First-principles data

C54 titanium disilicide in Fddd, -1.5% uniaxial deformation along [010] | GGA-PBEsol | e-ph coupling constant 0.263 | electronic mean free path at T = 300 K 12.83 nm
vacancy-ordered double perovskite rubidium hexachlorostannate in Fm-3m, pressurized to 1 GPa | GW (G₀W₀@PBE) | calculated band gap E_g 4.91 eV; vs expt.: Rb2SnCl6 (Fm-3m) at ambient pressure: optical gap = 4.42 eV (powder, diffuse reflectance)
L12 Ag3Au in Pm-3m | SCAN (remark: doubtful: it includes the strain energy of another functional's geometry) | ΔE_mix vs. Fm-3m Au and Fm-3m Ag -68.17 meV per atom
trigonal AlBaGeH in P3m1 | GGA-PBEsol | elastic tensor component C33 63.12 GPa | elastic tensor component C44 43.49 GPa | Poisson's ratio ν_H in the Hill approximation 0.190 | polycrystalline longitudinal sound velocity 4.676 km s⁻¹ | S-wave velocity of the polycrystalline material 2.894 km s⁻¹ | elastic Debye temperature θ_D 346.1 K
rock salt niobium carbide in Fm-3m, biaxially strained by +1.6% in the (001) plane | r²SCAN | in-plane ρ_0 × λ (⊥ c) 7.292 10⁻¹⁶ Ω m² | (ρλ)_c 7.179 10⁻¹⁶ Ω m² | ΔE vs. the undeformed cell 11.84 meV per atom | average in-plane normal stress (+ tensile, − compressive) 10.32 GPa
tetragonal ordered AlP0.5As0.5 in P-4m2, biaxially strained by +2% in the (001) plane | PBE+D3(BJ) | calculated band gap E_g 1.24 eV
rhombohedral CHfMo in R3m | r²SCAN | electronic DOS in a window of about ±0.2 eV centered on the Fermi energy 0.597 states/eV per atom | average Fermi velocity 3.313 10⁵ m/s
ZrPt3 in P63/mmc, on the lattice of ZrNi3 | GGA-PBEsol (remark: doubtful) | electronic DOS in a window of about ±0.2 eV centered on the Fermi energy 0.098 states/eV per atom
CaC2-type lanthanum dicarbide, pressurized to 4 GPa | GGA-PBE | electronic DOS in a window of about ±0.2 eV centered on the Fermi energy 0.327 states/eV per atom | average Fermi velocity 7.396 10⁵ m/s
rhombohedral ClRbSe3 in R3m | r²SCAN (remark: doubtful) | ΔH_f -0.52 eV per atom
chalcopyrite CuInSe2 in I-42d | GGA-PBEsol | compression modulus 63 GPa; vs expt.: bulk modulus = 62 GPa (chalcopyrite)
InAl3P4 in I-42m | PET-OMAD-S (machine-learned potential) | elastic tensor component C44 49.58 GPa | Poisson's ratio ν_H in the Hill approximation 0.291 | H_V (empirical estimate) 5.720 GPa | polycrystalline longitudinal sound velocity 6.466 km s⁻¹ | S-wave velocity of the polycrystalline material 3.508 km s⁻¹ | elastic Debye temperature θ_D 418.7 K
D022 titanium trialuminide | r²SCAN | room-temperature resistivity 9.6 micro-ohm cm; vs expt.: TiAl3 (I4/mmm): resistivity = 20 μΩ cm (film, approximate value)
c-boron nitride, biaxially strained by +1% in the (111) plane | GGA-PBEsol | volume 6.0 Å3/atom; vs expt.: unstrained BN (F-43m): volume = 5.91 Å³/atom (diffraction)
AlB2 in P6/mmm | DFT-LDA | electronic DOS in a window of about ±0.4 eV centered on the Fermi energy 0.127 states/eV per atom
cubic barium fluoride | vdW-DF | volume 20.4 Å3/atom; vs expt.: volume = 19.86 Å³/atom (diffraction)
hcp Li in P63/mmc | GGA-PBEsol | electronic DOS in a window of about ±0.4 eV centered on the Fermi energy 0.481 states/eV per atom
tetragonal ordered LiIn0.5Ga0.5Te2 in I-4 | GGA-PBEsol | density 4.764 g/cm3 | mean nearest-neighbour (NN) spacing 2.672 Å | a-axis lattice constant 6.366 Å | c 12.19 Å | average distance from Ga to its 4 nearest neighbors 2.623 Å | average distance from In to its 4 nearest neighbors 2.795 Å
tetragonal ordered Ta0.5Nb0.5C in P4/mmm | r²SCAN | volume 11.2 Å3/atom
wurtzite cadmium telluride in P63mc | bond-order (force field) | VRH shear modulus G 15.79 GPa | Young's modulus E in the Hill approximation 41.48 GPa | elastic tensor component C11 59.35 GPa | elastic tensor component C12 27.77 GPa | elastic tensor component C13 23.81 GPa | elastic tensor component C33 63.63 GPa; vs expt.: CdTe (F-43m): shear modulus = 14.2 GPa; CdTe (cubic, F-43m): Young's modulus = 36.52 GPa
cubic Mg3PbSe4 in Pm-3m | SCAN | volume 23.1 Å3/atom
β-lithium aluminide in Fd-3m, pressurized to 20 GPa | DFT-LDA (remark: doubtful) | electronic DOS in a window of about ±0.2 eV centered on the Fermi energy 0.138 states/eV per atom
cubic Mo2TaW in F-43m | GGA-PBEsol | electronic DOS in a window of about ±0.2 eV centered on the Fermi energy 0.426 states/eV per atom | average Fermi velocity 7.455 10⁵ m/s | VRH shear modulus G 120.3 GPa | Young's modulus E in the Hill approximation 314.7 GPa | elastic tensor component C11 474.3 GPa | elastic tensor component C12 173.7 GPa
cubic ReO3 in Pm-3m, +2.4% biaxial strain in the (001) plane | PET-OMat-S (machine-learned potential) | volume 14.2 Å3/atom; vs expt.: unstrained ReO3 (Pm-3m): volume = 13.02 Å³/atom (diffraction)
alpha-sodium molybdate | GGA-PBEsol | ΔH_f -2.12 eV per atom; vs expt.: formation enthalpy = -1468 kJ/mol (298.15 K, solution calorimetry)
rhombohedral ordered Ga0.5Al0.5N in R-3m, biaxially strained by +2% in the (11-20) plane | GGA-PBEsol | compression modulus 214 GPa
trigonal AlGa2Sb3 in P3m1 | GGA-PBEsol (remark: without LO-TO splitting) | highest-frequency Γ mode without LO–TO splitting 320 cm^-1
zinc blende Si0.5Ge0.5 in F-43m, ε_biax = +1% in the (001) plane, all other strains zero | GLLB-SC | reciprocal of the direction-averaged inverse hole effective mass 0.160 m_0
trigonal CN2V2W in P3m1 | PET-MAD-S 1.6 (machine-learned potential) | ΔH_f -0.89 eV per atom
cubic In3La in Pm-3m, +3% uniaxial deformation along [110] | PBE+D3(BJ) | volume 26.8 Å3/atom
AlSb (aluminum antimonide), -1.5% uniaxial deformation along [110] | GGA-PBEsol | calculated lowest direct bandgap 1.417 eV; vs expt.: unstrained AlSb (F-43m): smallest direct gap = 2.22 eV (300 K, optical)
rock salt lead telluride in Fm-3m | r²SCAN | volume 34.9 Å3/atom; vs expt.: volume = 33.90 Å³/atom (diffraction)